How well do first-principles methods describe CoFeO(PO4) (Pnma)?

### Volume
| source | value | notes |
|---|---|---|
| experiment | 10.90 Å³/atom | diffraction |
| r2SCAN+U | 10.97 Å³/atom | calculated |